Calculated properties

TaNO (C2/m, #12), (001) face, 19.2 Å slab by PBE0@PBE → theoretical minimum direct energy gap 3.758 eV; vs experimental value: bulk TaNO (C2/m): smallest direct gap 2.59 eV (powder, optical)
GeSi3 (P3m1, #156), (11-20) face, hydrogen-terminated film, 15.6 Å thick by DFT (PBEsol) → theoretical minimum direct energy gap 1.110 eV
MoSeTe (P6_3mc, #186) by MS2 → theoretical minimum direct energy gap 1.232 eV
ZnMgSe2 (P3m1, #156), (11-20) face, 10.4 Å slab by DFT (PBE) → theoretical minimum direct energy gap 2.222 eV